Calculations on AgCNS [C2/c] with DFT-HSE06 yield a volume per atom of 20.1 A^3/atom. Measurements on it find a volume of 18.00 Å³/atom (293 K, diffraction). Calculations on MnCr2O8 [P-3] with DFT-HSE06 yield a net spin moment of 0.27 Bohr magnetons per atom. Calculations on the (100) surface of LaCoSi3 [I4mm] (8.3 Å film) with MVS yield a near-Fermi-level density of states (DOS, window half-width ≈ 0.2 eV) of 0.498 states/eV per atom. Calculations on a (112̄0)-oriented Ga₃B₂P₃Sb₂ surface [R3m] (3.8 Å film) with r2SCAN+SOC yield an electron affinity χ of 3.91 eV. Calculations on Sn2PbTeO4Br2 [Amm2] with MACE-MPA-0 (machine-learned potential) yield a volume per atom of 20.5 A^3/atom. Calculations on the (110) surface of ZrCu2In [Fm-3m] (4.5 Å film) with vdW-DF-cx (remark: doubtful: it includes the strain energy of another functional's geometry) yield an E_surf of 1.81 J/m2. Calculations on a (110) slab of strontium tin sulfide (Sr₂SnS₃) [C2/c] (10.8 Å film) with mTASK yield a valence band maximum below the vacuum level of 3.80 eV. Calculations on hafnium ruthenium nickel silicide (HfRuNiSi₂) [I4̄m2] with MACE-MPA-0 (machine-learned potential) yield a second-order elastic constant C44 of 72.68 GPa, a ν (Hill average) of 0.328, a speed of sound (longitudinal, polycrystalline) of 5.720 km s⁻¹, a transverse elastic wave velocity in the polycrystal of 2.893 km s⁻¹ and a Debye temperature (elastic) of 394.7 K. Calculations on the V-Pd-Ni compound V₂PdNi [Cmmm] with DFT-PBEsol yield a volume per atom of 12.5 A^3/atom. With DFT-PBEsol, we obtain for a (100) slab of Ti-Co compound Ti₂Co [I4/mmm] (11.8 Å film) a work function of 3.85 eV. Calculations on a neutral iridium monovacancy in Fe-Ir-Ga compound Fe₆IrGa [R3̄m] (32-atom cell, from the pure elements) with DFT-PBEsol yield a formation energy E_f of 2.23 eV. With DFT-r2SCAN, we obtain for a neutral silver monovacancy (site 1 of 3) in Mg-Ag compound MgAg₃ [C2/m] (32-atom cell) a near-Fermi-level density of states (DOS, window half-width ≈ 0.4 eV) of 0.255 states/eV per atom. With PET-OMat-S (machine-learned potential), we obtain for a silicon-on-germanium substitution (site 1 of 2) in Hf₃Ge₃N₈ [C2] (1 in 6) a ΔE_sub of -1.85 eV. Calculations on a selenium-on-chlorine substitution (site 1 of 3) in ordered RuCl₂.₅Br₀.₅ [Amm2] (1 in 20) with HSE06+D3(BJ) yield a near-Fermi-level density of states (DOS, window half-width ≈ 0.4 eV) of 0.304 states/eV per atom. With vdW-DF2, we obtain for a (100) slab of Mn-Pd compound MnPd₁₀ [C2/m] (13.4 Å film) (remark: doubtful: it includes the strain energy of another functional's geometry) an E_surf of 1.14 J/m2. Calculations on a (100) slab of Sr-Au-Ga compound SrAu₅Ga [I4̄m2] (7.1 Å film) with DFT-PBEsol yield a near-Fermi-level density of states (DOS, window half-width ≈ 0.2 eV) of 0.290 states/eV per atom. Calculations on a (110) slab of Mg-Sc-Rh compound Mg₄ScRh₅ [P4/mmm] (4.4 Å film) with DFT-r2SCAN yield a near-Fermi-level density of states (DOS, window half-width ≈ 0.2 eV) of 1.043 states/eV per atom. With HISS, we obtain for a (110) slab of Fe-Al compound Fe₂Al [I4₁/amd] (7.6 Å film) a work function of 3.80 eV. With rVV10, we obtain for MoReSe4 [Pmmn] a volume per atom of 21.2 A^3/atom. Calculations on a neutral gold monovacancy in Ta₄AuSiC₂ [P6̄m2] (32-atom cell) with TASK yield a near-Fermi-level density of states (DOS, window half-width ≈ 0.4 eV) of 0.391 states/eV per atom. With PET-OMat-S (machine-learned potential), we obtain for the Y-Ru-Ni compound Y₄Ru₃Ni [I4/mmm] (remark: without LO-TO splitting) a highest Γ-point phonon frequency of 216 cm⁻¹. With AM05, we obtain for the Ta-Ti-Ni compound TaTiNi₁₀ [C2/m] a near-Fermi-level density of states (DOS, window half-width ≈ 0.4 eV) of 1.026 states/eV per atom. Calculations on beta-magnesium molybdate with DFT (LDA) (remark: doubtful: it includes the strain energy of another functional's geometry) yield a heat of formation of -2.42 eV atom⁻¹. Experimentally, MgMoO4 (C2/m) has a formation enthalpy of -335.5 kcal/mol (298 K). Calculations on a gallium-on-indium substitution in Mg-Ag-In compound Mg₂Ag₂In [P4/mbm] (1 in 6) with r2SCAN+D3(BJ)-ATM (remark: doubtful) yield a near-Fermi-level density of states (DOS, window half-width ≈ 0.4 eV) of 0.249 states/eV per atom. With r2SCAN+rVV10, we obtain for hafnium tantalum selenide (HfTaSe) [P4/nmm] a near-Fermi-level density of states (DOS, window half-width ≈ 0.2 eV) of 0.564 states/eV per atom. Calculations on Al₆P₂As₃Sb [P3m1] with DFT-r2SCAN yield an a-axis lattice constant of 4.014 angstrom and a cell length c of 19.86 angstrom. Calculations on Sr4Pt2Pd [R-3m] with DFT-r2SCAN yield a second-order elastic constant C33 of 64.86 GPa, a second-order elastic constant C44 of 25.99 GPa, a ν (Hill average) of 0.303, a speed of sound (longitudinal, polycrystalline) of 3.191 km s⁻¹, a transverse elastic wave velocity in the polycrystal of 1.696 km s⁻¹ and a Debye temperature (elastic) of 185.1 K. With DFT-PBEsol, we obtain for Zr4Rh4Sb3As [P-43m] a hole effective mass (harmonic mean over directions) of 0.419 m0, a Hill shear modulus of 67.55 GPa, a Hill-averaged Young's modulus of 176.8 GPa, a highest Γ-point phonon frequency of the simulation cell of 233.8 cm⁻¹, a mixing energy relative to ZrRhSb and ZrRhAs in the F4̄3m structure of 15.43 meV atom⁻¹ and a ν (Hill average) of 0.309. With DFT-r2SCAN, we obtain for a manganese-on-silver substitution in sodium silver titanium telluride (NaAg₃TiTe₄) [P4̄3m] (1 in 12) a cell spin magnetic moment of 4 μB and a largest atomic spin magnetic moment of 4.304 μB. Calculations on a (100)-oriented stannite CuZn₂InS₄ surface (5.4 Å film) with DFT-r2SCAN yield a work function of 5.87 eV. With vdW-DF3-opt1, we obtain for the (010) surface of SrMgZn2F8 [Cmmm] (3.5 Å film) an electron affinity χ of 3.35 eV. With DFT-HSE06, we obtain for Fe7Pt6Pd [P4/mmm] (remark: doubtful: the cell isn't fully relaxed) a near-Fermi-level density of states (DOS, window half-width ≈ 0.4 eV) of 0.409 states/eV per atom, a DOS spin polarization near E_F of -46.87 % and a largest atomic spin magnetic moment of 3.553 μB.